Calculated properties

DFT (PBEsol) predicts that calcium titanium oxide (CaTiO3) (R-3) has a formation energy per atom of -3.23 eV per atom. As measured, CaTiO3 (Pnma) has a formation enthalpy of -1660.6 kJ/mol (298 K). DFT (PBEsol) gives L12 Al3Sc a near-Fermi-level density of states (DOS, window half-width ≈ 0.2 eV) of 0.316 states/eV per atom, an avg. Fermi velocity vF of 7.531 10⁵ m/s, a Hill shear modulus of 73.43 GPa, an E_VRH of 173.9 GPa, an elastic modulus C11 of 185.3 GPa and an elastic modulus C12 of 45.15 GPa. When Al3Sc (Pm-3m) is measured, the shear modulus is 68 GPa (L1_2, 298 K) and the Young's modulus is 166 GPa (L1_2, 298 K). rev-vdW-DF2 predicts that AlBN2 (Cm) (+0.5% biaxial strain in the (001) plane) has a Hill shear modulus of 95.78 GPa, an E_VRH of 249.1 GPa, a strain energy of 0.689 meV per atom, an avg. in-plane stress (+ = tension) of 2.539 GPa and a ν_VRH of 0.300. DFT (PBEsol) predicts that intermetallic Zr2Ag (I4/mmm) (remark: without LO-TO splitting) has a highest Γ-point phonon frequency of 202 1/cm. optB88-vdW gives ZrNCl (R-3m) a calculated min. direct gap of 2.151 eV. In the lab, it shows a smallest direct gap of 3.4 eV (at an unstated temperature, by optical absorption). GW (G0W0 from PBE) gives rhombohedral LaOF (R-3m) a calculated band gap Eg of 6.96 eV. DFT (PBEsol) gives β-cristobalite SiO2 (I-42d) a calculated band gap Eg of 5.84 eV. Experimentally, SiO2 (amorphous, fused silica) has a band gap of 9.0 eV (298 K). DFT (PBE) predicts that bcc K (at 6 gigapascals) has a calculated band gap Eg of 0.00 eV. Measurements on K (Im-3m) at ambient pressure find a band gap of 0 eV (a metal, no gap). DFT (PBEsol) gives zinc-blende InAs (F-43m) a lattice constant a of 6.088 angstrom, a D_calc of 5.585 g/cm³, a nearest-neighbor distance averaged over all atoms of 2.636 angstrom, a shortest center-to-vertex distance in the As coordination polyhedron of 2.636 angstrom and a maximum distance from As to its first-shell neighbors of 2.636 angstrom. In the lab, it shows a = 6.06 Å (300 K) and a density of 5.667 g/cm³ (cubic, 300 K). HSE06 hybrid DFT gives O3-ScNaO2 (R-3m) a calculated band gap Eg of 5.85 eV. DFT (PBEsol) predicts that zinc-blende AlAs (at 1.5 gigapascals) has a lattice constant a of 5.644 angstrom, a D_calc of 3.765 g/cm³, a nearest-neighbor distance averaged over all atoms of 2.444 angstrom, a shortest center-to-vertex distance in the As coordination polyhedron of 2.444 angstrom, a maximum distance from As to its first-shell neighbors of 2.444 angstrom and a ΔV/V0 of -1.966 %. In the lab, AlAs (cubic, F-43m) at ambient pressure shows a = 5.662 Å. In the lab, AlAs (zincblende, F-43m) at ambient pressure shows a density of 3.717 g/cm³ (300 K). DFT (PBE) gives intermetallic RhAl3 (Pm-3m) a near-Fermi-level density of states (DOS, window half-width ≈ 0.2 eV) of 0.328 states/eV per atom, an avg. Fermi velocity vF of 5.920 10⁵ m/s, a Hill shear modulus of 44.27 GPa, an E_VRH of 119.9 GPa, an elastic modulus C11 of 202.9 GPa and an elastic modulus C12 of 103.9 GPa.